Simulation summary

When orthorhombic NbSn₂ in Fddd is calculated with PBE, the average volume per atom is 22.8 A^3/atom. Measurements on it find a volume of 22.19 Å³/atom (diffraction).